DFT results

At the r2SCAN-L level, CaAu2In [Fm-3m] shows a calculated band-gap energy of 0.00 eV.

At the r²SCAN level, In4AlP3As2 [R3m] shows a harmonic mean of the directional hole effective masses of 0.157 m_0.

At the r²SCAN level, Hf3ZrC [Pm-3m] shows a mass density of 11.18 g/cm^3, an average distance from each atom to its closest neighbor of 2.469 Å, a length of lattice vector a of 4.561 Å and an average nearest-neighbor distance at the 6-coordinate C site of 2.280 Å.

At the WC level, TaMn4Rh [F-43m] (remark: doubtful: the average over energy may be far from the value at the Fermi level itself, and can even change the other way) shows an electronic DOS in a window of about ±0.2 eV centered on the Fermi energy of 0.990 states/eV per atom.

At the HSE level, Al3B2As5 [Imm2] (+3% biaxial strain in the (100) plane) shows a lowest ω_opt(Γ) (< 0 if imaginary) of 84.07 cm-1.

According to r2SCAN+rVV10, gamma-H4NI has a volume of 13.2 Å^3/atom.

According to optB86b-vdW, weberite strontium pyroantimonate has a calculated band-gap energy of 1.65 eV. In experiments on it, the band gap is 3.86 eV (powder, UV-vis diffuse reflectance).

According to LDA, zinc indium telluride [P-42m] has a calculated min. direct gap of 0.657 eV. In the lab, ZnIn2Te4 (phase not stated) shows a smallest direct gap of 1.9 eV (85 K, unpolarized, reflection).

According to PET-OMat-S (machine-learned potential), MgIrGa [I4mm] ((001) plane strained biaxially by +1%) has a lowest ω_opt(Γ) (< 0 if imaginary) of 152.7 cm-1.

At the r²SCAN level, Mn2Fe2HfZrSi4 [C222] (+5.4% shear strain between [010] and [001]) shows a calculated band-gap energy of 0.00 eV.

At the TASK level, Tl2ICl [Amm2] shows a m_e* of 0.68 m_0.

At the optB88-vdW level, In2Sb2S3Te3 [R-3m] (remark: doubtful) shows an electronic DOS in a window of about ±0.2 eV centered on the Fermi energy of 0.243 states/eV per atom.

At the rVV10 level, tin telluride [R-3m] ((0001) plane strained biaxially by +0.75%) shows a volume of 35.3 Å^3/atom. Experiment gives unstrained SnTe (Fm-3m) a volume of 31.45 Å³/atom (diffraction).

At the GW (G₀W₀@r2SCAN) level, LiCd2AlSe4 [I-4] (2 GPa) shows a calculated band-gap energy of 3.19 eV.

At the r²SCAN level, Ni5PtB6 [Cm] shows a length of lattice vector a of 4.854 Å, a b-axis lattice constant of 8.405 Å, a lattice constant c of 5.645 Å, a mass density of 8.328 g/cm^3, an average distance from each atom to its closest neighbor of 1.911 Å and a conventional-cell β of 106.6 °.

According to M06-SX, Ta2WRu [Fm-3m] has a volume of 16.3 Å^3/atom.

At the MACE-MPA-0 (machine-learned potential) level, PbReF6 [R-3] shows a volume of 20.9 Å^3/atom.

At the PET-OMAD-S (machine-learned potential) level, Sr3Ga2SnGe [Imm2] (remark: without LO-TO splitting) shows a top zone-centre optical mode of 249 cm-1.

At the MACE-MPA-0 (machine-learned potential) level, Y3Ir2Au [P4/mmm] shows a polycrystalline shear modulus in the Voigt-Reuss-Hill approximation of 35.71 GPa, a modulus of elasticity (Hill average) of 96.48 GPa, a C11 of 145.3 GPa, a C12 of 92.39 GPa, a C13 of 88.00 GPa and a C33 of 143.1 GPa.

At the r2SCAN+D3(BJ) level, As4Se3Te3 [Cm] ((100) plane strained biaxially by -3%) shows a calculated band-gap energy of 0.50 eV. Measurements on unstrained As2Se1.5Te1.5 (alloy, amorphous) find an optical gap of 0.94 eV (optical absorption edge).

At the HSE level, CuBC4N4 [P-43m] shows a calculated min. direct gap of 4.938 eV.

At the HSE level, thortveitite-type indium disilicate shows a shortest O–neighbor distance in the first coordination shell of 1.610 Å and a longest O–neighbour distance in the first coordination sphere of 1.633 Å.

At the PBEsol+D3(BJ)-ATM level, MgCuAgSiSe4 [I-4] shows a volume of 22.3 Å^3/atom.

According to r²SCAN, ScHf4Ti [Amm2] has a mass density of 10.29 g/cm^3, an average distance from each atom to its closest neighbor of 3.068 Å, a length of lattice vector a of 4.967 Å, a b-axis lattice constant of 9.524 Å, a lattice constant c of 5.502 Å and an average distance between Ti and its 12 nearest neighbours of 3.118 Å.

At the HSE level, K2BaMo2O8 [R-3m] ([1-100] axis strained uniaxially by +1%) shows a calculated band-gap energy of 5.98 eV.

According to r²SCAN, Ta3NbC2 [Pm] has a resistivity ρ at 300 K of 16.2 μΩ·cm.

According to LDA, W6IrNi [Pm-3] has a volume of 14.7 Å^3/atom.

According to MACE-MPA-0 (machine-learned potential), W4VN5 [P-6m2] has a polycrystalline shear modulus in the Voigt-Reuss-Hill approximation of 194.5 GPa, a modulus of elasticity (Hill average) of 508.7 GPa, a C11 of 746.0 GPa, a C12 of 379.6 GPa, a C13 of 229.2 GPa and a C33 of 804.5 GPa.

According to GGA-PBEsol, InAl3As4 [P3m1] (remark: without LO-TO splitting) has a top zone-centre optical mode of 369 cm-1.

According to HSE, BaEu4Cd [P4/mmm] (remark: doubtful: it relaxed to a cell whose proportions differ from the given one's by over 8%; without LO-TO splitting) has a top zone-centre optical mode of 86 cm-1.

At the r2SCAN+rVV10 level, Sn2SiGeSe6 [P2_1] shows a harmonic mean of the directional hole effective masses of 0.787 m_0, a highest phonon frequency at q = 0 for the cell used in the calculation of 442.9 cm-1 and an alloy formation enthalpy from the P21/c parent compounds SnGeSe3 and SnSiSe3 of 0.582 meV/atom.

At the HSE level, Hf2ZnN [C2/m] shows an electronic DOS in a window of about ±0.4 eV centered on the Fermi energy of 0.296 states/eV per atom.